DFT results

| Formula | Symmetry | expt. | Theory | Calculated minimum direct band gap [eV] |
|---|---|---|---|---|
| Cs2Sn2Cl3Br3 | P-4m2 | CsSnCl1.5Br1.5 (alloy, Pm-3m): band gap = 2.26 eV (diffuse reflectance) | PW91 | 0.738 |